DFT results

Measurements on unstrained MoN (P63mc) find a volume of 10.01 Å³/atom (diffraction).
Q: What does r²SCAN give for molybdenum mononitride (MoN) (P6_3/mmc) (-2.4% biaxial strain parallel to (0001))?
A: The cell volume per atom is 9.6 Å³/atom.

In experiments on InAs (F-43m), the volume is 27.79 Å³/atom (diffraction).
Task: estimate the PET-MAD-S 1.6 (machine-learned potential) result for indium monoarsenide (InAs) (P6_3/mmc).
Answer: cell volume per atom 23.3 Å³/atom

Task: estimate the GGA-PBE result for TiCo (P-6m2).
Answer: cell volume per atom 13.6 Å³/atom

Q: What does GGA-PBEsol give for trinickel carbide (Ni3C) (Pnma)?
A: The cell volume per atom is 9.0 Å³/atom.

Q: What does PBE+U give for CoIn2MnO6 (P2_1/c)?
A: The cell volume per atom is 11.0 Å³/atom.

When Zr (P63/mmc) is measured, the volume is 23.28 Å³/atom (diffraction).
Task: estimate the ADP (force field) result for α-zirconium.
Answer: cell volume per atom 23.1 Å³/atom

Measurements on GaNbO4 (C2) find a volume of 12.59 Å³/atom (diffraction).
Q: What does GGA-PBEsol give for gallium orthoniobate (GaNbO4) (Cmmm)?
A: The cell volume per atom is 10.9 Å³/atom.

Q: What does SevenNet-0 (machine-learned potential) give for Mg3FeSi2O8 (Pmc21) (+2.25% uniaxial strain along [010])?
A: The cell volume per atom is 11.0 Å³/atom.

Task: estimate the PET-OMat-S+D3(BJ) (machine-learned potential) result for TlMgLaMoO6 (F-43m).
Answer: cell volume per atom 12.6 Å³/atom

Task: estimate the AM05 result for AuGaSeTe (R3m).
Answer: cell volume per atom 28.2 Å³/atom

Q: What does PET-OMat-S (machine-learned potential) give for HfCuAl (F-43m)?
A: The cell volume per atom is 17.9 Å³/atom.

Q: What does GGA-PBEsol give for PbSnSeTe (P4/mmm)?
A: The cell volume per atom is 30.1 Å³/atom.